Compound  Space group  Case  Theory  Remark  Result  lab value
trigonal Ga2CuNiCo  P3m1, trigonal  -  DFT (LDA)  -  atomic volume 13 A^3/atom  -
trigonal HgGeS  P3m1, trigonal  -  BEEF-vdW  -  GH 4.80 GPa; aggregate Young's modulus Y (VRH) 12.67 GPa; C11 42.37 GPa; C12 10.41 GPa; C13 3.68 GPa  -
orthorhombic ordered Sn0.25Ge0.125Si0.625  Cmm2, orthorhombic  -  PET-OMAD-S (machine-learned potential)  -  GH 33.93 GPa; aggregate Young's modulus Y (VRH) 87.46 GPa; VRH Poisson's ratio 0.289; empirically predicted hardness HV 5.123 GPa; polycrystalline longitudinal sound velocity 5.362 km s⁻¹; aggregate shear-wave velocity VS 2.922 km s⁻¹  -
tetragonal InTi2ZrC  P4/mmm, tetragonal  -  DFT-PBEsol  -  density of states within about 0.2 eV of the Fermi energy 0.781 states/eV per atom; GH 89.05 GPa; aggregate Young's modulus Y (VRH) 223.7 GPa; C11 295.8 GPa; C12 90.84 GPa; C13 73.16 GPa  -
SnSiGe2  P3m1  +1% biaxial strain in the (0001) plane  GFN1-xTB (tight binding)  -  strain-induced change in total energy 1.849 meV per atom; ⟨σ∥⟩ (tension positive) 1.180 GPa  -
monoclinic Zn2SO  Pm, monoclinic  -  DFT (LDA)  doubtful: it includes the strain energy of another functional's geometry  formation energy referenced to the R3m phases of ZnO and ZnS 75.22 meV per atom  -
rhombohedral BiNaSe2  R-3m, rhombohedral  -  DFT-HSE06  -  atomic volume 27 A^3/atom  -
alpha-tin  Fd-3m, cubic  -1.2% biaxial strain in the (001) plane  r2SCAN+rVV10  -  atomic volume 34 A^3/atom  unstrained Sn (Fd-3m): volume = 34.19 Å³/atom (diffraction)
tetragonal Zn2HgMgTe4  P-4m2, tetragonal  -  AM05  -  calculated bandgap 0.7 eV  -
tetragonal GaTlCu2Se4  I-42m, tetragonal  -  DFT-HSE06  doubtful: the gap is so narrow that the bands may be inverted  CBM effective mass 0.04 m_0  -
rhombohedral HgMg3S2Se2  R3m, rhombohedral  on the lattice of Cd3HgS2Se2  SevenNet-0 (machine-learned potential)  without LO-TO splitting  highest phonon wavenumber at q = 0 (without LO–TO splitting) 301 cm^-1  -
chalcopyrite SnMgAs2  I-42d, tetragonal  on the lattice of CdSnAs2  DFT (LDA)  -  calculated minimum direct energy gap 0.250 eV  -
tetragonal InTi2LaC  P4/mmm, tetragonal  -  DFT-PBEsol  -  net magnetic moment μ 0.1 μB/atom  -
orthorhombic TaSc3N4  Cmmm, orthorhombic  -  DFT-HSE06  -  density of states within about 0.2 eV of the Fermi energy 0.183 states/eV per atom  -
Ga3AlP4  R3m  -2.4% uniaxial strain along [0001]  DFT-HSE06  -  calculated bandgap 2.0 eV  -
zinc-blende Si0.5Ge0.5  F-43m, cubic  -0.5% uniaxial strain along [110]  MS0  -  atomic volume 21 A^3/atom  -
CdI2-type SiS2  P-3m1  +2.25% uniaxial strain along [11-20]  PBEsol+D3  without LO-TO splitting  highest phonon wavenumber at q = 0 (without LO–TO splitting) 565 cm^-1  unstrained SiS2 (bulk chain structure of edge-sharing tetrahedra, Ibam): highest zone-centre phonon = 630 cm⁻¹ (Raman)
NbV2Mo3  C2/m  -  DFT-r2SCAN  -  ρ 8.804 g/cc; ⟨dNN⟩ 2.663 angstrom; a-axis length 9.219 angstrom; unit cell dimension b 4.477 angstrom; c 5.360 angstrom; β (conventional cell) 124.6 degrees  -
InB4NAs4  R3m  +1.2% biaxial strain in the (10-10) plane  TPSS  doubtful: the gap is so narrow that the bands may be crossed or inverted  calculated bandgap 0.1 eV  -
antiperovskite SnCa3O  -  -1.5% uniaxial strain along [111]  DFT-r2SCAN  without LO-TO splitting  highest phonon wavenumber at q = 0 (without LO–TO splitting) 305 cm^-1  -
tetragonal PtV  P4/mmm, tetragonal  +3% biaxial strain in the (100) plane  DFT-PBEsol  -  density of states within about 0.2 eV of the Fermi energy 0.763 states/eV per atom; average band velocity magnitude at EF 4.327 10⁵ m/s; strain-induced change in total energy 44.67 meV per atom; ⟨σ∥⟩ (tension positive) 16.53 GPa  -
cubic MoLaRa2O6  Fm-3m, cubic  -1.5% biaxial strain in the (001) plane  PET-MAD-S 1.6 (machine-learned potential)  without LO-TO splitting  highest phonon wavenumber at q = 0 (without LO–TO splitting) 713 cm^-1  -
ZrSeTe  P-3m1  -  optB88-vdW  without LO-TO splitting  highest phonon wavenumber at q = 0 (without LO–TO splitting) 235 cm^-1  -
orthorhombic Ag3Cu5  Amm2, orthorhombic  -  MACE-MPA-0 (machine-learned potential)  -  lowest zone-centre optic mode frequency (negative when imaginary) 50.97 cm^-1  -
tetragonal SnS3  P4/mmm, tetragonal  -  DFT-HSE06  -  atomic volume 20 A^3/atom  -
orthorhombic GeSn3Te3Se  Amm2, orthorhombic  -  DFT-r2SCAN  -  atomic volume 31 A^3/atom  -
Be2Al2Si2P5N  P1  -  DFT-r2SCAN  -  lowest zone-centre optic mode frequency (negative when imaginary) 131.4 cm^-1; orientationally averaged electronic relative permittivity εr,∞ 8.544; zero-frequency electronic refractive index (directional average) 2.923  -
brownmillerite dicalcium aluminate  -  -  r2SCAN0  -  atomic volume 11 A^3/atom  -
BeZnCd2S2Se2  Pm  -  DFT-PBEsol  -  bulk modulus 65 GPa  -
monoclinic Ti3GeO8  C2/m, monoclinic  -  rigid-ion Morse (force field)  -  atomic volume 10 A^3/atom  -
RbVN2  Fd-3m  -  vdW-DF3-opt2  doubtful  harmonic mean of the directional hole effective masses 0.268 m_0  -
monoclinic CdSrBa2S4  P2/m, monoclinic  -  DFT-r2SCAN  -  CBM effective mass 0.27 m_0  -